Computed values

r²SCAN run on TiB (Pnma), +2.4% biaxial strain in the (010) plane finished: volume per atom = 11.0 A^3/atom; vs expt.: unstrained TiB (Pnma): volume 10.67 Å³/atom (diffraction)
HSE06 run on Al₅AgSeS₇ (#160) finished: volume per atom = 18.8 A^3/atom
HSEsol run on Hg₂Be₂SeTe₃ (#156) finished: calculated VBM–CBM gap = 0.38 eV
PBEsol run on TiTaFeCo (F-43m) finished: Voigt-Reuss-Hill Poisson ratio ν_VRH = 0.352, aggregate compressional wave velocity VP = 5.351 km s⁻¹, transverse wave speed cT in a polycrystalline solid = 2.556 km s⁻¹, ΘD (elastic) = 361.5 K
MACE-MPA-0 (machine-learned potential) run on TiMn₂Mg (#123) finished: lowest ω_opt(Γ) (< 0 if imaginary) = 95.54 cm-1
PBEsol run on HfFe₂Al (#225) finished: calculated VBM–CBM gap = 0.00 eV
r²SCAN run on Co2Ga3 (P-3m1) finished: N(E) within ~0.2 eV of EF = 0.805 states/eV per atom
r²SCAN run on Mn₂Mo₃Pt₂Ni₃ (#123), +2% equibiaxial strain in (110), other strain components zero (remark: doubtful: the cells may be in different spin or electronic states, so their differences needn't come from the stated change) finished: N(E) within ~0.2 eV of EF = 0.693 states/eV per atom, spin polarization near EF = -4.55 %
r²SCAN run on Al₃As₂Sb (#71) finished: theoretical density = 4.883 g/cm³, average nearest-neighbor distance ⟨dNN⟩ = 2.600 Å, lattice parameter a = 3.724 Å, lattice parameter b = 5.457 Å, lattice constant c = 11.80 Å, mean distance d_avg of the 6 nearest atoms from the Al site = 2.722 Å
PET-OMat-S (machine-learned potential) run on Zr₂Nb₂Si₃ (#12) (remark: without LO-TO splitting) finished: highest phonon wavenumber at q = 0 (without LO–TO splitting) = 433 cm-1
PET-OMAD-S (machine-learned potential) run on Rb₄HClBr₂ (#10) finished: Voigt–Reuss–Hill shear modulus = 7.12 GPa, Hill Young's modulus EH = 18.13 GPa, Voigt-Reuss-Hill Poisson ratio ν_VRH = 0.274, aggregate compressional wave velocity VP = 2.705 km s⁻¹, transverse wave speed cT in a polycrystalline solid = 1.509 km s⁻¹, ΘD (elastic) = 151.9 K
PBEsol run on CsNa2Sb (R-3m) finished: ΘD (elastic) = 161.7 K
r²SCAN run on Ga₂HfO₅ (#63) finished: volume per atom = 12.0 A^3/atom
PBEsol run on CSi₄ (#141) finished: bulk modulus = 120 GPa
r²SCAN run on AlCuF₆ (#148) finished: theoretical density = 4.015 g/cm³, average nearest-neighbor distance ⟨dNN⟩ = 1.818 Å, lattice parameter a = 4.784 Å, lattice constant c = 12.80 Å, mean distance d_avg of the 6 nearest atoms from the Cu site = 1.890 Å
rev-vdW-DF2 run on Cu2MoSe4 (I-42m) finished: elastic constant C12 = 14.22 GPa, elastic constant C13 = 12.36 GPa, elastic constant C33 = 30.16 GPa, elastic constant C44 = 11.99 GPa, Voigt-Reuss-Hill Poisson ratio ν_VRH = 0.232
PBEsol run on Sc₂Cr₂CSi₂ (#12), uniaxial strain ∥ [001]: +3% finished: calculated VBM–CBM gap = 0.00 eV
WC run on cubic K2SnBr6 (Fm-3m) finished: calculated min. direct gap = 1.134 eV
SCAN run on TaPd₇ (#12) finished: N(E) within ~0.2 eV of EF = 0.603 states/eV per atom
rev-vdW-DF2 run on Mn2SnPb3 (Fmm2), +2.4% biaxial strain in the (001) plane, other dimensions held finished: calculated VBM–CBM gap = 0.00 eV
EAM (force field) run on CoPdPt (#44) finished: bulk modulus = 253 GPa
PBEsol run on MoFe₇ (#187) finished: elastic constant C33 = 542.2 GPa, elastic constant C44 = 161.9 GPa, Voigt-Reuss-Hill Poisson ratio ν_VRH = 0.257, aggregate compressional wave velocity VP = 7.110 km s⁻¹, transverse wave speed cT in a polycrystalline solid = 4.066 km s⁻¹, ΘD (elastic) = 612.6 K
PBEsol run on La₄AgAuGa₄ (#8) finished: E_f = -0.62 eV/atom
PET-OMat-S+D3(BJ) (machine-learned potential) run on MgLi₂SiTe₄ (#121) finished: lowest ω_opt(Γ) (< 0 if imaginary) = 43.96 cm-1